According to r²SCAN, Lu$_{2}$ZnO$_{4}$ (Pnma) has a volume of 13.3 Å³ per atom. At the r²SCAN level, YAlB$_{4}$ (Cmmm) shows a volume of 10.2 Å³ per atom. At the r²SCAN level, Pt2TcO6 (P-31m) shows a volume of 10.7 Å³ per atom. According to r²SCAN+rVV10, Bi$_{2}$MnSnS$_{6}$ (P2$_{1}$/c) has a volume of 22.9 Å³ per atom. According to r²SCAN+rVV10, SnWO5 (P-1) has a volume of 11.7 Å³ per atom. According to GGA-PBEsol, A15 Cr$_{3}$Ge has a volume of 11.6 Å³ per atom. According to r²SCAN+rVV10, SnMo$_{6}$S$_{8}$ Chevrel phase has a volume of 18.5 Å³ per atom. When SnMo6S8 (R-3) is measured, the volume is 18.39 Å³/atom (diffraction). At the r²SCAN level, Ba$_{2}$Cu$_{5}$O$_{10}$ (P2/m) shows a volume of 15.6 Å³ per atom. At the r²SCAN+rVV10 level, PtTiF$_{7}$ (P1) shows a volume of 13.3 Å³ per atom. According to r²SCAN+rVV10, IrTaNbO7 (Pna21) has a volume of 11.5 Å³ per atom. According to r²SCAN+rVV10, ScSbF$_{6}$ (Pc) has a volume of 13.4 Å³ per atom. At the r²SCAN+rVV10 level, Bi$_{2}$GeSe$_{5}$ (P2$_{1}$/c) shows a volume of 29.6 Å³ per atom. At the r²SCAN level, La$_{3}$Fe$_{2}$Si$_{4}$ (Amm2) shows a volume of 20.9 Å³ per atom. According to GGA-PBEsol, Co3SiC (Cmcm) has a volume of 9.6 Å³ per atom. According to r²SCAN, Li$_{4}$O (P-3m1) has a volume of 13.7 Å³ per atom. At the r²SCAN+U level, Li3Mn(CO3)2(O2) (P-1) shows a volume of 9.8 Å³ per atom. According to r²SCAN, CoGe$_{2}$ (cobalt digermanide) (Cmce) has a volume of 14.1 Å³ per atom. At the r²SCAN+rVV10 level, MgNi$_{5}$As$_{4}$ (Amm2) shows a volume of 13.9 Å³ per atom. At the r²SCAN+U level, NiSiB$_{2}$O$_{6}$ (C2/c) shows a volume of 7.9 Å³ per atom. According to r²SCAN, Au₂RuMoO₆ (No. 65) has a volume of 12.0 Å³ per atom. At the r²SCAN+rVV10 level, MnTa$_{7}$Nb$_{8}$S$_{8}$ (P4mm) shows a volume of 16.8 Å³ per atom. According to r²SCAN+rVV10, PdTi$_{2}$S$_{4}$ (C2/m) has a volume of 17.2 Å³ per atom. At the r²SCAN level, Fe10Ge3Si3 (P-62m) shows a volume of 12.0 Å³ per atom. At the r²SCAN level, Hf$_{4}$PtSi$_{5}$ (Cm) shows a volume of 16.5 Å³ per atom.